Calculated properties

1. β-dialuminium titanium pentaoxide in Cmcm, orthorhombic: G0W0 with the Bethe-Salpeter equation (from r²SCAN) (remark: estimated for the indirect exciton, with the direct one at 4.82 eV) calculated optical energy gap from BSE on top of G0W0 4.59 eV
2. silver(I) tellurite in P2₁/c, monoclinic: G0W0 with the Bethe-Salpeter equation (from r²SCAN) (remark: estimated for the indirect exciton, with the direct one at 2.96 eV) calculated optical energy gap from BSE on top of G0W0 2.75 eV
3. Ba₂ZnO₃ in C2/c, monoclinic: G0W0 with the Bethe-Salpeter equation (from r²SCAN) calculated optical energy gap from BSE on top of G0W0 4.51 eV, energy of the lowest-lying direct excitonic state at the G₀W₀+BSE level 4.51 eV, calculated exciton binding energy E_b accounted for in the optical band gap 0.36 eV
4. Na₃LaO₃ in Pm-3m, cubic: G0W0 with the Bethe-Salpeter equation (from r²SCAN) calculated optical energy gap from BSE on top of G0W0 2.37 eV, energy of the lowest-lying direct excitonic state at the G₀W₀+BSE level 2.37 eV, calculated exciton binding energy E_b accounted for in the optical band gap 0.38 eV
5. GaAlSb2 in R3m: G0W0 with the Wannier-Mott model (from r²SCAN) (remark: with the binding by the Wannier-Mott model) calculated optical energy gap from BSE on top of G0W0 1.09 eV
6. anhydrous magnesium perchlorate in P2₁/c, monoclinic: G0W0 with the Bethe-Salpeter equation (from r²SCAN) calculated optical energy gap from BSE on top of G0W0 7.97 eV, energy of the lowest-lying direct excitonic state at the G₀W₀+BSE level 7.98 eV, calculated exciton binding energy E_b accounted for in the optical band gap 2.13 eV
7. CaTi2SnO6 in Pmn21: G0W0 with the Bethe-Salpeter equation (from r²SCAN) calculated optical energy gap from BSE on top of G0W0 2.44 eV, energy of the lowest-lying direct excitonic state at the G₀W₀+BSE level 2.44 eV, calculated exciton binding energy E_b accounted for in the optical band gap 0.22 eV
8. Sr2AuTaO6 in P21/m: G0W0 with the Bethe-Salpeter equation (from r²SCAN) calculated optical energy gap from BSE on top of G0W0 1.89 eV, energy of the lowest-lying direct excitonic state at the G₀W₀+BSE level 1.89 eV, calculated exciton binding energy E_b accounted for in the optical band gap 0.78 eV
9. Sc₂TiO₅ in Cmc2₁, orthorhombic: G0W0 with the Bethe-Salpeter equation (from r²SCAN) calculated optical energy gap from BSE on top of G0W0 4.62 eV, energy of the lowest-lying direct excitonic state at the G₀W₀+BSE level 4.66 eV, calculated exciton binding energy E_b accounted for in the optical band gap 0.90 eV
10. sylvite (muriate of potash): G0W0 with the Bethe-Salpeter equation (from r²SCAN) calculated optical energy gap from BSE on top of G0W0 7.50 eV, energy of the lowest-lying direct excitonic state at the G₀W₀+BSE level 7.50 eV, calculated exciton binding energy E_b accounted for in the optical band gap 1.10 eV [experiment: band gap 8.5 eV (NaCl type)]
11. Sr₆Y₂Al₄O₁₅ in C2, monoclinic: G0W0 with the Bethe-Salpeter equation (from r²SCAN) (remark: estimated for the indirect exciton, with the direct one at 6.17 eV) calculated optical energy gap from BSE on top of G0W0 6.00 eV
12. BaBS₃ in P2₁/c, monoclinic: G0W0 with the Bethe-Salpeter equation (from r²SCAN) (remark: estimated for the indirect exciton, with the direct one at 3.30 eV) calculated optical energy gap from BSE on top of G0W0 3.20 eV
13. ordered Ga₀.₇₅Al₀.₂₅N in Pm, monoclinic: G0W0 with the Wannier-Mott model (from r²SCAN) (remark: with the binding by the Wannier-Mott model) calculated optical energy gap from BSE on top of G0W0 4.03 eV [experiment: Ga0.75Al0.25N (alloy, P63mc): band gap 3.95 eV (film, 106 nm, 300 K, spectroscopic ellipsometry)]
14. Zn₂Ti₃O₈ in P6₃mc, hexagonal: G0W0 with the Bethe-Salpeter equation (from r²SCAN) (remark: estimated for the indirect exciton, with the direct one at 3.85 eV) calculated optical energy gap from BSE on top of G0W0 3.77 eV
15. chalcopyrite cadmium silicon diarsenide: G0W0 with the Wannier-Mott model (from r²SCAN) (remark: with the binding by the Wannier-Mott model) calculated optical energy gap from BSE on top of G0W0 1.48 eV, energy of the lowest-lying direct excitonic state at the G₀W₀+BSE level 1.48 eV [experiment: band gap 1.6 eV]
16. Y₃GaO₆ in Cmc2₁, orthorhombic: G0W0 with the Bethe-Salpeter equation (from r²SCAN) (remark: estimated for the indirect exciton, with the direct one at 5.84 eV) calculated optical energy gap from BSE on top of G0W0 5.69 eV [experiment: band gap 5.49 eV (powder, UV-visible absorption)]